## CdCr$_2$TiO$_6$ [R3]
HSE results
volume: 10.5 Å³/atom

## Pd4NiIr [Amm2]
MACE-MPA-0 (machine-learned potential) results
volume: 14.5 Å³/atom

## TaVN [P4/nmm]
GGA-PBEsol results
volume: 11.4 Å³/atom

## YCrRh$_6$ [P4/mmm]
PET-OMat-S (machine-learned potential) results
volume: 15.0 Å³/atom

## Y$_2$GaAl [P4/mmm]
DFT-LDA results
volume: 21.5 Å³/atom

## MnFe5PtCo [Amm2], at 2.5 GPa
PET-OMat-S (machine-learned potential) results
volume: 12.2 Å³/atom

## AlCu11 [C2/m]
GGA-PBEsol results
volume: 11.5 Å³/atom

## CaAu$_4$P$_2$ [R-3m]
r²SCAN results
volume: 19.1 Å³/atom

## BaPbRhGe$_2$ [I4mm]
r²SCAN results
volume: 23.8 Å³/atom

## BeCdGeO$_4$ [I-4]
HSE results
volume: 12.1 Å³/atom

## CBr$_2$OS [P2$_1$/c]
SevenNet-l3i5+D3(BJ) (machine-learned potential) results
remark: doubtful: it relaxed to a cell whose proportions differ from the given one's by over 8%
volume: 25.4 Å³/atom

## LiSr$_2$AuO$_4$ [P4/mmm]
GGA-PBEsol results
volume: 13.7 Å³/atom

## ZrCoSi [Pnma], +3% (100) biaxial strain
r²SCAN results
volume: 15.2 Å³/atom

## Hf2ZrN2 [R3m]
r²SCAN results
volume: 14.0 Å³/atom

## Fe$_2$BC$_3$ [Fmm2]
GGA-PBEsol results
volume: 7.5 Å³/atom

## potassium uranate [I4/mmm]
r²SCAN results
volume: 17.8 Å³/atom
expt.: volume = 17.62 Å³/atom (diffraction)

## Ruddlesden–Popper Sr$_3$V$_2$O$_7$, uniaxial [100] strain of +1.2%
CHGNet 0.3.0 (machine-learned potential) results
volume: 13.1 Å³/atom

## Sr2CuN2O8 [C2/m]
HSE results
volume: 12.9 Å³/atom

## In2Cu2BiSb [P-4m2], at 1 GPa
r²SCAN results
volume: 22.6 Å³/atom

## ReSSe [R3m]
optB88-vdW results
volume: 19.4 Å³/atom

## CsInBiH [P3m1]
HSE results
volume: 33.8 Å³/atom

## Y$_3$IrCuNiAl$_3$ [P-62c]
SevenNet-0 (machine-learned potential) results
volume: 19.1 Å³/atom

## Ta$_2$Ir$_5$RuGe$_4$ [I4/mmm]
r²SCAN results
volume: 14.6 Å³/atom

## Hf$_4$ZrS$_8$Te$_2$ [C2/m]
rev-vdW-DF2 results
volume: 24.5 Å³/atom

## WMoS$_2$Se$_2$ [R3m]
r2SCAN+D3(BJ) results
volume: 19.1 Å³/atom

## Cs$_3$Rb$_2$CuBiSb [R3m], at 6 GPa
GGA-PBEsol results
volume: 32.6 Å³/atom

## HgMnCl$_6$ [C2/m]
rev-vdW-DF2 results
volume: 23.8 Å³/atom

## C$_{10}$H$_{10}$Cl$_2$CdN$_6$O$_2$ [P-1], +1.2% (001) biaxial strain
rVV10 results
volume: 10.9 Å³/atom

## rutile VO2 [P42/mnm], spins parallel
WC results
volume: 9.7 Å³/atom
expt.: VO2 (P42/mnm): volume = 9.77 Å³/atom (diffraction)

## SnH$_3$Br [Cmc2$_1$]
r2SCAN+D3(BJ) results
volume: 19.3 Å³/atom

## Fe$_{14}$CoCd [Cmmm]
GGA-PBEsol results
volume: 11.4 Å³/atom

## Ta$_8$Nb$_3$ [C2/m]
r²SCAN results
volume: 18.1 Å³/atom